| Formula | Space group | System | Functional | Remark | Electron affinity [eV] | expt. |
|---|---|---|---|---|---|---|
| ZrSiC2(11-20) surface | R3m, No. 160 | 9.9 Å film | HSE06@PBE | - | 2.48 | - |
| B1 CsCl(001) surface | - | 13.8 Å film | GGA-PBE | - | 1.14 | - |
| tungsten sulfide (WS2) | P6_3/mmc, No. 194 | two-dimensional crystal, 4 layers | PBE+D3(BJ) | - | 4.02 | WS2 (R3m): electron affinity 3.62 eV (film, 1 layer, inverse photoemission with UPS) |
| K2Sb2HfS6 | P-3 | (10-10) surface, 5.9 Å film | GGA-PBEsol | - | 3.53 | - |
| ScGeBiTe4 | R3m, No. 160 | two-dimensional crystal, 1 layer | HSE | doubtful | 4.81 | - |
| brookite TiO2 | Pbca | (010) surface, 4.6 Å film | HSEsol | - | 4.37 | TiO2 (rutile, P42/mnm): electron affinity 3.9 eV (approximate) |
| hafnium zirconium sulfide (HfZr2S6) | C2/m, No. 12 | two-dimensional crystal, 1 layer | rev-vdW-DF2 | - | 5.56 | - |
| SbGaSe2Te | - | two-dimensional crystal | LDA | doubtful | 4.60 | - |
| CuIn2PS2(100) surface | I-4m2, No. 119 | 8.0 Å film | GGA-PBEsol | - | 4.51 | - |
| chalcopyrite CuInS2(110) surface | I-42d, No. 122 | 7.8 Å film | GGA-PBEsol | - | 4.40 | CuInS2 (chalcopyrite, I-42d): electron affinity 4.04 eV |
| PbFBr(100) surface | P4/nmm, No. 129 | 6.2 Å film | HSE06@PBE | - | 3.00 | - |
| cubic Rb2PtI6(111) surface | - | 12.9 Å film | GGA-PBEsol | - | 4.87 | - |